When Zn at the In position in InGaO<sub>3</sub> [R32, rhombohedral] (sublattice concentration 1/8) is calculated with DFT-PBE, the lattice parameter along the a axis is 5.323 Å, the unit-cell parameter c is 14.09 Å, the average of the 6 shortest interatomic distances from the doping site is 2.177 Å and the relative variation of the volume per atom is -1.043 %.
We ran DFT-PBEsol on the (110) surface of CsCl-type MgLi (t<sub>film</sub> = 19.4 Å) and found that its average nearest-neighbor distance ⟨d<sub>NN</sub>⟩ is 2.932 Å, its extent of the slab's atomic coordinates along the surface normal is 17.37 Å and its shortest interatomic contact is 2.885 Å.
We ran PBE+D3(BJ) on a 2D sheet of titanium(III) oxychloride [Pmmn, orthorhombic] (2 monolayers) and found that its computed E<sub>g</sub> is 0.00 eV. In experiments on bulk TiOCl (orthorhombic FeOCl type, Pmmn), the band gap is 2.0 eV (optical spectroscopy).
We ran revTPSS on sodium nitrite [Imm2, orthorhombic] and found that its computed E<sub>g</sub> is 2.70 eV. Experimentally, it has an optical gap of 3.22 eV (77 K, optical absorption onset).